LDA gives cuprite Cu2O (uniaxial strain ε = +1% along [110]) an atomic volume of 12.1 A^3/atom. In experiments on unstrained Cu2O (Pn-3m), the volume is 12.96 Å³/atom (diffraction).

GFN1-xTB (tight binding) predicts that monoclinic Mo3WS2Se6 in No. 8 ((100) in-plane biaxial strain of -3%) (remark: doubtful: it relaxed to a cell whose proportions differ from the given one's by over 8%) has an atomic volume of 18.2 A^3/atom.

PBE predicts that NbMoV2S8 in Pmmm (remark: doubtful) has a magnetic moment per atom of 0.11 μ_B/atom.

SevenNet-0+D3(BJ) (machine-learned potential) gives orthorhombic ZnCd2S3 in No. 44 an atomic volume of 23.2 A^3/atom.

r2SCAN predicts that trigonal Ga6P5As in No. 156 (+2.25% shear deformation between [0001] and [1-100]) has a theoretical lowest direct band-gap energy E_dir of 1.402 eV.

LDA predicts that hexagonal Ni6HfGe3Si3 in No. 187 (remark: doubtful: it includes the strain energy of another functional's geometry) has a formation enthalpy of -0.51 eV/atom.

LDA predicts that trigonal Si3Ge2Sn in No. 156 ((0001) in-plane biaxial strain of +0.5%) (remark: without LO-TO splitting) has a highest-frequency Γ mode without LO–TO splitting of 472 cm^-1.

PBEsol gives trigonal Cd3SeTe2 in No. 156 (uniaxial strain ε = -1% along [0001]) an atomic volume of 32.2 A^3/atom.

r2SCAN+D3(BJ) predicts that trigonal W2SeTe3 in No. 164 (4 GPa) has a theoretical lowest direct band-gap energy E_dir of 0.705 eV.

PBEsol predicts that hexagonal NbLiF3 in No. 194 has a theoretical bandgap energy of 0.00 eV.

PBEsol gives tetragonal ScMgSe2I in No. 119 (6 GPa) an atomic volume of 25.7 A^3/atom.

PBE predicts that monoclinic W2As3 in No. 12 (uniaxial strain ε = +1.6% along [100]) has an a-axis lattice constant of 13.70 Å, a unit-cell parameter b of 3.276 Å, a c of 9.770 Å, a volumetric mass density of 11.02 g/cm3, an average nearest-neighbor distance of 2.544 Å and a d_min(W–first shell) of 2.548 Å. As measured, W2As3 (C2/m) has a = 13.322, b = 3.277, c = 9.593 Å (295 K, powder XRD, on the paper's own axes).

PET-OMat-S (machine-learned potential) predicts that YAl2 in Fd-3m has an atomic volume of 20.4 A^3/atom.

LDA gives a 2D slab of ScSb3Se2Te4 a theoretical lowest direct band-gap energy E_dir of 0.871 eV.

revPBE+D3(BJ)-ATM predicts that ScSbO4 in I-4 has an elastic modulus C33 of 19.22 GPa, an elastic modulus C44 of 2.37 GPa, a νH of 0.274, a polycrystalline longitudinal elastic wave velocity vl of 2.308 km s⁻¹, a shear sound speed (polycrystalline) of 1.288 km s⁻¹ and a Debye temperature from elastic wave velocities of 148.1 K.

PBE gives Sn2CSi in R3m an electronic density of states near the Fermi level (within about 0.2 eV) of 0.190 states/eV per atom and an average vF of 4.164 10⁵ m/s.